Calculated properties

As measured, unstrained MoS2 (P63/mmc) has a highest zone-centre phonon of 470 cm⁻¹ (300 K, infrared reflectivity).
Q: What does PBE+D3(BJ) give for 3R-MoS2 (space group R3m) (-1% biaxial strain in the (0001) plane) (remark: without LO-TO splitting)?
A: The highest zone-center phonon frequency is 467 cm⁻¹.

Task: estimate the GFN1-xTB (tight binding) result for SnSi3 (space group P-4m2) (-1% biaxial strain in the (110) plane) (remark: without LO-TO splitting).
Answer: highest zone-center phonon frequency 465 cm⁻¹

In the lab, unstrained TiBaO3 (tetragonal perovskite, P4mm) shows a highest zone-centre phonon of 520 cm⁻¹ (powder, 300 K, Raman spectroscopy).
Task: estimate the PET-OMat-S (machine-learned potential) result for tetragonal perovskite TiBaO3 (+2% biaxial strain in the (001) plane, other dimensions held) (remark: without LO-TO splitting).
Answer: highest zone-center phonon frequency 587 cm⁻¹

Q: What does r²SCAN give for InHg (space group R-3m) (+1.2% biaxial strain in the (0001) plane) (remark: doubtful: the k-mesh, or the interpolation on it, may be too coarse; without LO-TO splitting)?
A: The highest zone-center phonon frequency is 120 cm⁻¹.

Task: estimate the SevenNet-l3i5 (machine-learned potential) result for PbZnAgMg (space group F-43m) (remark: without LO-TO splitting).
Answer: highest zone-center phonon frequency 132 cm⁻¹

Task: estimate the GGA-PBEsol result for FePI (space group Pmn21) (+2% uniaxial strain along [010]) (remark: without LO-TO splitting).
Answer: highest zone-center phonon frequency 398 cm⁻¹

In experiments on AlN (F-43m), the highest zone-centre phonon is 646 cm⁻¹ (film, infrared spectroscopic ellipsometry).
Q: What does GGA-PBEsol give for AlN (space group F-43m) (-2% biaxial strain in the (111) plane) (remark: without LO-TO splitting)?
A: The highest zone-center phonon frequency is 687 cm⁻¹.

Q: What does GGA-PBEsol give for BaSe3 (space group P-421m) (+3% uniaxial strain along [100]) (remark: without LO-TO splitting)?
A: The highest zone-center phonon frequency is 242 cm⁻¹.